{"compound": "Na2AuSb", "space_group": "Cmcm", "system": "Sb-site Ge (GeSb), 25% Ge", "method": "r2SCAN", "calculated largest Eg near the Fermi energy [eV]": 0.244, "calculated energy of the lowest unoccupied state relative to the highest occupied state [eV]": 0.000}
{"compound": "Ga3BP4", "space_group": "Amm2", "system": "neutral native P interstitial (P_i), 32-atom cell, from the pure elements", "method": "HSE06", "remark": "doubtful: it includes the strain energy of another functional's geometry", "E_form [eV]": 1.15}
{"compound": "KClF2", "space_group": "R-3m", "system": "Se substituting for Cl, 1 in 8", "method": "r2SCAN", "M_tot per cell [μ_B]": 1, "maximum spin magnetic moment on a single atom [μ_B]": 0.358}
{"compound": "SrSbS2I", "space_group": "P21/m", "system": "(010) surface, 13.1 Å film", "method": "PBEsol", "calculated energy gap [eV]": 1.82}
{"compound": "IrPdSi2", "space_group": "P2_1/m", "method": "PBEsol", "lowest q = 0 optical phonon frequency ν_opt (minus sign if imaginary) [cm^-1]": 91.35}
{"compound": "Ba2Au4Zn3Ga", "space_group": "P-4m2", "system": "neutral Zn vacancy (5-fold site), 30-atom cell", "method": "HSE06", "near-Fermi-level density of states (DOS, window half-width ≈ 0.4 eV) [states/eV per atom]": 0.374}
{"compound": "TaMoS4", "space_group": "P-6m2", "system": "S-site I (IS) (next to 3 Mo), 1 in 16", "method": "r²SCAN+D3(BJ)", "remark": "doubtful", "cell parameter along the c axis [Å]": 12.32}
{"compound": "InSe2", "space_group": "C2/m", "system": "sheet, 2 layers", "method": "rVV10", "energy of cleavage [J/m^2]": 0.41}
{"compound": "Li4Ga4S4TeSe3", "space_group": "P1", "method": "r2SCAN", "E_form [eV atom⁻¹]": -1.08}
{"compound": "kesterite-type Cu2ZnGeS4", "expt.": "band gap = 2.25 eV (single crystal, spectroscopic ellipsometry at room temperature)", "method": "DSH", "calculated largest Eg near the Fermi energy [eV]": 2.286, "calculated energy of the lowest unoccupied state relative to the highest occupied state [eV]": 2.286}
{"compound": "K2CuNbS4(100) surface", "space_group": "Fddd", "system": "5.5 Å film", "method": "PBEsol", "IP [eV]": 4.04}
{"compound": "N2S3Cl2", "space_group": "P2_1", "system": "two-dimensional (2D) nanosheet, 1 layer", "method": "r²SCAN+D3(BJ)", "orientationally averaged effective hole mass (harmonic average) [m₀]": 1.706}
{"compound": "TiVW4N6", "space_group": "Pm", "system": "neutral interstitial C (C_i), 24-atom cell", "method": "PBEsol", "near-Fermi-level density of states (DOS, window half-width ≈ 0.4 eV) [states/eV per atom]": 0.378}
{"compound": "MnCoPd2Ni8", "space_group": "I4mm", "method": "r²SCAN+rVV10", "magnetization M [μB/atom]": 0.99}
{"compound": "YGa6AlN8", "space_group": "P-42m", "system": "neutral native Al interstitial (Al_i), 32-atom cell", "method": "PBEsol", "calculated energy of the lowest unoccupied state relative to the highest occupied state [eV]": 0.000}
{"compound": "CrRh2", "system": "film with its surfaces parallel to the (010) planes, about 14 Å thick ({10-10} on the underlying hexagonal axes), with Ni for the outermost Rh", "method": "PBEsol", "remark": "doubtful", "maximum spin magnetic moment on a single atom [μ_B]": 0.237}
{"compound": "HfZrSe3Te", "space_group": "C2/m", "method": "rVV10", "E_form [eV atom⁻¹]": -1.16}
{"compound": "Ti4MoN4", "space_group": "I4/m", "system": "(100) surface, 6.6 Å film", "method": "HSE06", "calculated energy gap [eV]": 0.00}
{"compound": "rhombohedral MoS2", "method": "HSE06+D3(BJ)", "calculated largest Eg near the Fermi energy [eV]": 1.396, "calculated energy of the lowest unoccupied state relative to the highest occupied state [eV]": 1.396}
{"compound": "MgLa2GeO6", "space_group": "R-3", "system": "Zr substituting for La, 1 in 6", "method": "r2SCAN", "M_tot per cell [μ_B]": 1, "maximum spin magnetic moment on a single atom [μ_B]": 0.469}
{"compound": "Hg3Zn2Se5", "space_group": "Cm", "system": "Hg-site Cd (CdHg) (site 2 of 3), 1 in 9", "method": "optB86b-vdW", "remark": "doubtful: it includes the strain energy of another functional's geometry", "ΔE_sub [eV]": -0.83}
{"compound": "Y3PdAg2(11-20) surface", "space_group": "P-3m1", "system": "5.0 Å film", "method": "r2SCAN", "surface energy σ [J/m^2]": 1.03}
{"compound": "La2ScRh4Ge3", "space_group": "C222", "system": "Ge-site Bi (BiGe) (8-fold site), 1 in 9", "method": "HSE06", "near-Fermi-level density of states (DOS, window half-width ≈ 0.4 eV) [states/eV per atom]": 0.417}
{"compound": "YScIn2N4", "space_group": "P2/m", "system": "neutral vacancy on the N sublattice (VN) (next to 3 In, 2 Sc and 1 Y), 32-atom cell, from the pure elements", "method": "LDA", "remark": "doubtful: it includes the strain energy of another functional's geometry", "E_form [eV]": 3.34}